{"compound": "Ca2GeNb2Sn", "space_group": "Cmcm, No. 63", "system": "ε_[010] = -0.5%, uniaxial", "method": "PBEsol", "N(E) within ~0.4 eV of EF [states/eV per atom]": 0.631, "ΔE vs. the undeformed cell [meV per atom]": 0.148, "uniaxial normal stress (compression negative) [GPa]": -0.437}
{"compound": "Ag2Au4Cd3", "space_group": "C2/m, No. 12", "method": "HSE12s", "N(E) within ~0.2 eV of EF [states/eV per atom]": 0.240}
{"compound": "Mn5SeTe4", "space_group": "I-4m2, No. 119", "system": "in the Cd5SeTe4 lattice", "method": "HSE06", "second-order elastic constant C44 [GPa]": 18.87, "maximum local spin moment [μ_B]": 4.755, "νH": 0.299, "vL (polycrystal) [km s⁻¹]": 3.450, "polycrystalline transverse sound velocity [km s⁻¹]": 1.848, "Debye temperature (elastic) [K]": 189.7}
{"compound": "Ta3HfO8", "space_group": "Pmmm", "method": "HSE06", "remark": "doubtful: it includes the strain energy of another functional's geometry", "energy relative to the ordered I4/mmm structure [meV per atom]": 1.247}
{"compound": "CdZn2STe2", "space_group": "C222", "system": "+2% biaxial strain in the (001) plane, other dimensions held", "method": "LDA", "calculated VBM–CBM gap [eV]": 0.0}
{"compound": "Au2Se", "space_group": "Cmcm, No. 63", "method": "LDA", "calculated VBM–CBM gap [eV]": 0.0}
{"compound": "InAl2P2Bi", "space_group": "Imm2", "method": "r²SCAN", "calculated minimum direct energy gap [eV]": 0.363}
{"compound": "AgCN", "space_group": "P6mm", "method": "rev-vdW-DF2", "V/N [A^3/atom]": 17}
{"compound": "TaSi2", "space_group": "Cmcm", "method": "rev-vdW-DF2", "N(E) within ~0.2 eV of EF [states/eV per atom]": 0.411}
{"compound": "Co4Fe", "space_group": "R-3m, No. 166", "method": "PBEsol", "N(E) within ~0.2 eV of EF [states/eV per atom]": 1.090, "spin polarization ratio near the Fermi energy [%]": -58.32, "maximum local spin moment [μ_B]": 2.355}
{"compound": "Al5AsP4", "space_group": "R-3m, No. 166", "method": "r²SCAN", "V/N [A^3/atom]": 16}
{"compound": "Mo2SSe2Te", "space_group": "P3m1", "system": "+2% biaxial strain in the (0001) plane", "method": "rev-vdW-DF2", "V/N [A^3/atom]": 22}
{"compound": "InRhTa4", "space_group": "I422, No. 97", "method": "MACE-MPA-0 (machine-learned potential)", "remark": "doubtful: the cell is unstable against strain in DFT", "second-order elastic constant C44 [GPa]": 32.27, "νH": 0.452, "vL (polycrystal) [km s⁻¹]": 4.058, "polycrystalline transverse sound velocity [km s⁻¹]": 1.198, "Debye temperature (elastic) [K]": 154.5}
{"compound": "Co5IrTaW", "space_group": "Amm2, No. 38", "method": "r²SCAN", "bulk modulus B [GPa]": 302}
{"compound": "BrCdCl2Rb", "space_group": "P4/mmm, No. 123", "system": "+2% uniaxial deformation along [001], cell otherwise fixed", "method": "PBEsol", "remark": "doubtful", "hole conductivity effective mass (directional harmonic mean) [m_0]": 0.535}
{"compound": "Al2S2Se3", "space_group": "Cm, No. 8", "system": "in the Ga2Se3S2 lattice", "method": "r²SCAN", "calculated VBM–CBM gap [eV]": 2.1}
{"compound": "IrMn3RhSe8", "space_group": "Cm, No. 8", "system": "pressure: 4 GPa", "method": "MACE-MPA-0 (machine-learned potential)", "remark": "not the ground state", "V/N [A^3/atom]": 20}
{"compound": "Ca4N2BrI", "space_group": "R-3m", "method": "r2SCAN+rVV10", "electron effective mass m* [m_0]": 0.54}
{"compound": "β-InSe", "system": "+2% uniaxial deformation along [0001], cell otherwise fixed", "method": "evGW@r2SCAN", "calculated VBM–CBM gap [eV]": 1.7, "measured": "unstrained InSe (P63/mmc): band gap 1.28 eV"}
{"compound": "O10Sn3Sr4", "space_group": "I4/mmm, No. 139", "method": "rigid-ion Morse (force field)", "V/N [A^3/atom]": 14}
{"compound": "Ge2SSn4Te5", "space_group": "P3m1, No. 156", "method": "LDA", "remark": "doubtful: it includes the strain energy of another functional's geometry", "ΔEf [eV/atom]": -0.2}
{"compound": "LuScCu2O2Se2", "space_group": "P4mm", "system": "-4.5% uniaxial strain along [110], other dimensions held", "method": "r²SCAN", "E_onset (α = 10 μm⁻¹) [eV]": 2.555, "589 nm reflectivity [%]": 28.55, "index of refraction at 589 nm": 3.293, "k (589 nm)": 0.087, "index of refraction at 193 nm": 2.722, "k (193 nm)": 1.893}
{"compound": "PdNb2S6", "space_group": "C2/m", "system": "at 2 GPa", "method": "N12", "N(E) within ~0.2 eV of EF [states/eV per atom]": 0.164}
{"compound": "Pb4Se4TeZn", "space_group": "Cm, No. 8", "system": "in the Pb4SnSe4Te lattice", "method": "LAK", "electron effective mass m* [m_0]": 0.44}